Computed values

Formula	Symmetry	Case	Functional	Remark	Result	expt.
B2NP	P-4m2, #115	ε_[001] = -1%, uniaxial	DFT (r2SCAN)	-	volume 8.7 Å³ per atom	-
Ga4Al3NP6	R3m, #160	-	hybrid DFT (HSE06)	-	computed band gap 1.17 eV	-
CsSrInI6	P312, #149	-	DFT-PBEsol	-	volume 51.2 Å³ per atom	-
La3CuGe3	Imm2, #44	biaxial ε∥ = -1%, (001) plane	DFT-PBEsol	-	volume 23.7 Å³ per atom	-
PbAt2	P63mc, #186	+2.4% strain along the [11-20] axis, no transverse cell relaxation	r²SCAN+rVV10	-	lowest optical phonon at the zone centre (negative if imaginary) 12.33 cm⁻¹	-
Sc3As2S	Immm, #71	-	PET-OMAD-S (machine-learned potential)	-	lowest optical phonon at the zone centre (negative if imaginary) 109.9 cm⁻¹	-
Hg2GeSiBi4	I-4	-	mBEEF	-	density of states within about 0.2 eV of the Fermi level 0.146 states/eV per atom	-
YHgO6I	P312, #149	same cell size and shape as AcHgO6I	hybrid DFT (HSE06)	-	computed band gap 2.51 eV	-
AuIn3As2Te2	P-4m2	at 6 GPa	PBEsol+D4	without LO-TO splitting	highest zone-center phonon frequency 244 cm⁻¹	-
NiSn2	Pnnm	-	hybrid DFT (HSE06)	doubtful: it relaxed to a cell whose proportions differ from the given one's by over 8%; without LO-TO splitting	highest zone-center phonon frequency 239 cm⁻¹	-
Ca3Cd	Pm-3m, #221	-	DFT (r2SCAN)	-	volume 34.1 Å³ per atom	-
Hg5S2SeTe2	C2/m, #12	-	DFT (r2SCAN)	-	formation energy -0.08 eV per atom	-
antifluorite Mg2C	-	biaxial ε∥ = +0.75%, (110) plane	DFT-PBEsol	-	volume 13.5 Å³ per atom	-
WO3	Pbcm, #57	ε_[100] = -1.5%, uniaxial	hybrid DFT (HSE06)	-	volume 13.8 Å³ per atom	unstrained WO3 (P21/c): volume = 13.22 Å³/atom (diffraction)
Sr4Ga6O12Te	I-43m, #217	same cell size and shape as Sr4Al6O12Te	LC-ωPBE	-	computed smallest direct gap 8.544 eV	-
VO	P4/nmm	-	DFT (LDA)	-	computed band gap 0.00 eV	-
BeS	P42/mnm, #136	-	DFT (r2SCAN)	-	shear modulus (Hill average) 48.63 GPa; Young's modulus (Hill average) 123.6 GPa; elastic constant C11 135.3 GPa; elastic constant C12 68.25 GPa; elastic constant C13 52.44 GPa	-
Mn4GaAl	Cmmm, #65	biaxial ε∥ = -2.4%, (001) plane	DFT (r2SCAN)	-	density of states within about 0.2 eV of the Fermi level 0.952 states/eV per atom; energy relative to the unstrained cell 20.03 meV/atom; mean in-plane stress, positive in tension -12.61 GPa	-
SrZrO3	R-3c, #167	-	DFT (r2SCAN)	-	lattice constant a 5.837 Å; lattice constant c 14.18 Å; density 5.402 g/cm³; mean distance to the nearest neighbour 2.181 Å	SrZrO3 (Pnma): density = 5.48 g/cm³
FrK2F3	P-3m1, #164	ε_[0001] = +2.4%, uniaxial	hybrid DFT (HSE06)	-	lowest optical phonon at the zone centre (negative if imaginary) 46.43 cm⁻¹	-
cubic Na3Sb	Fm-3m	+0.5% uniaxial strain along [001]	TPSS	-	volume 26.7 Å³ per atom	unstrained Na3Sb (P63/mmc): volume = 29.48 Å³/atom (diffraction)
antiperovskite Mg3NAs	Pm-3m	at 5 GPa	hybrid DFT (HSE06)	-	computed smallest direct gap 2.309 eV	-
Lu2Ru3Pt	R-3m, #166	same cell size and shape as La2Ru3Pt	DFT (r2SCAN)	-	computed band gap 0.00 eV	-
RbKCd2As2	C2/m, #12	-	hybrid DFT (HSE06)	-	computed band gap 0.39 eV	-